Task: estimate the TPSS result for VHf₂NbO₈ (I4̄) (lattice fixed to that of AlHf₂NbO₈).
Answer: maximum atom-resolved spin moment 1.762 Bohr magnetons

Task: estimate the B3LYP result for Cd₃MnTe₄ (Pmm2) ((001) biaxial strain, ε = +4.5%).
Answer: maximum atom-resolved spin moment 4.452 Bohr magnetons

Q: What does GGA-PBE give for Li2MnV3O8 (R3m) (-1.5% uniaxial strain along [0001], other dimensions held)?
A: The maximum atom-resolved spin moment is 4.106 Bohr magnetons, the E(ε) − E(0) is 1.680 meV/atom and the axial stress under uniaxial loading (tensile positive) is -2.980 GPa.

Q: What does PBE+U give for Ca2WCrO6 (P21/c)?
A: The maximum atom-resolved spin moment is 2.960 Bohr magnetons.

Task: estimate the GGA-PBE result for ScFeGa (Amm2).
Answer: maximum atom-resolved spin moment 1.910 Bohr magnetons

Task: estimate the r²SCAN result for LiFePO₄ (Pnma).
Answer: maximum atom-resolved spin moment 3.650 Bohr magnetons
In experiments on it, the ordered moment is 3.8 μB (olivine, for Fe, neutron diffraction).

Task: estimate the PBE+U result for Mg4V2O9 (P-3c1).
Answer: maximum atom-resolved spin moment 0.000 Bohr magnetons

Q: What does PBEsol+U give for CoO (I4̄m2) (+1.2% [110]/[001] shear strain)?
A: The maximum atom-resolved spin moment is 2.548 Bohr magnetons.
In experiments on unstrained CoO (rock salt, Fm-3m), the ordered moment is 3.8 μB (for Co).

Task: estimate the LDA result for NiBr₂ (R3̄m).
Answer: maximum atom-resolved spin moment 0.000 Bohr magnetons, VRH shear modulus G 15.99 GPa, E_VRH 41.45 GPa, elastic stiffness coefficient c11 94.89 GPa, elastic stiffness coefficient c12 30.01 GPa and elastic stiffness coefficient c13 14.72 GPa
In experiments on it, the ordered moment is 2 μB (for Ni).

Q: What does revPBE give for rhodochrosite (MnCO₃)?
A: The maximum atom-resolved spin moment is 4.394 Bohr magnetons.
When it is measured, the ordered moment is 5 μB (calcite, for Mn).

Q: What does r²SCAN give for Co₂HfO₅ (Cmcm)?
A: The maximum atom-resolved spin moment is 3.020 Bohr magnetons.

Task: estimate the LAK result for TaVO₄ (P2₁/c).
Answer: maximum atom-resolved spin moment 1.822 Bohr magnetons

Task: estimate the PBE+U result for TiFeO₂F₂ (C2/c).
Answer: maximum atom-resolved spin moment 3.750 Bohr magnetons

Task: estimate the WC+U result for VCuCl₂F (C2/m).
Answer: maximum atom-resolved spin moment 2.322 Bohr magnetons

Task: estimate the r²SCAN result for CsMn₃P₅O₁₉ (Cm).
Answer: maximum atom-resolved spin moment 2.860 Bohr magnetons

Task: estimate the GGA-PBE result for AgCrSe₂ (R3m) ((112̄0) biaxial strain, ε = -1.5%).
Answer: maximum atom-resolved spin moment 2.791 Bohr magnetons, E(ε) − E(0) 3.966 meV/atom and average in-plane stress (tensile positive) -1.874 GPa
When unstrained AgCrSe2 (R3m) is measured, the ordered moment is 2.7 μB (for Cr, neutron diffraction).